Calculated properties

Task: estimate the r2SCAN with independent particles and HSE06's gap, where absorption reaches 1 per μm result for BaIn2O4 (space group P21/c) (on the r2SCAN structure).
Answer: calculated optical bandgap (Eg^opt) 3.16 eV
When BaIn2O4 (P21/c) is measured, the band gap is 2.8 eV (monoclinic, powder, diffuse reflectance).

Task: estimate the r²SCAN result for Ga2GeS6Sn (space group Fdd2, no. 43).
Answer: formation energy from the elements -0.59 eV atom⁻¹

Task: estimate the r2SCAN+D3 result for potassium lead chloride (space group P2_1/c, no. 14) (remark: it relaxed far from the starting structure).
Answer: unit-cell parameter a 8.814 Å, b 7.899 Å, c-axis lattice parameter 12.452 Å and angle between the a and c axes 89.99 °

Q: What does r2SCAN with independent particles and HSE06's gap give for perovskite neodymium scandium oxide (r²SCAN-relaxed geometry)?
A: The ion-clamped dielectric constant is 4.13.

Task: estimate the G₀W₀@r2SCAN result for Ag3CuS2 (space group I41/amd) (on the r2SCAN structure).
Answer: calculated minimum vertical gap between the valence and conduction bands 0.92 eV
In experiments on Ag3CuS2 (I41/amd), the band gap is 1.05 eV (tetragonal, 298 K, direct, approximate value).

Q: What does PBEsol give for A-type praseodymium sesquioxide?
A: The mean atomic volume is 15.5 Å3/atom.
In the lab, Pr2O3 (P321) shows a volume of 15.40 Å³/atom (diffraction).

Q: What does r2SCAN+D3 give for P12PrRu4 (space group Im-3, no. 204)?
A: The compression modulus is 181 GPa.
In the lab, it shows a bulk modulus of 207 GPa (give or take 12, at room temperature, by x-ray diffraction under pressure, on a powder).

Task: estimate the optB86b-vdW result for Ge2MnNa2Se6 (space group I4/mcm, no. 140).
Answer: spin moment at the Mn site 4.10 μ_B

Q: What does BLYP give for Ni2SnZr (space group Fm-3m, no. 225)?
A: The formation energy from the elements is -0.39 eV atom⁻¹.

Q: What does MS2 give for CsCuS6 (space group P-1, no. 2)?
A: The unit-cell parameter a is 7.349 Å, the b is 10.968 Å, the c-axis lattice parameter is 11.235 Å, the lattice angle α is 74.71 °, the angle between the a and c axes is 84.56 ° and the lattice angle γ is 78.03 °.

Q: What does vdW-DF-cx give for copper sulphate (space group Pnma, no. 62)?
A: The formation energy from the elements is -1.09 eV atom⁻¹.
In experiments on it, the formation enthalpy is -184.36 kcal/mol, or -1.3324 eV/atom (chalcocyanite).

Q: What does SCAN give for otavite (cadmium(II) carbonate)?
A: The elastic stiffness c33 is 108 GPa, the elastic stiffness c44 is 35.6 GPa and the elastic stiffness c66 is 46.9 GPa.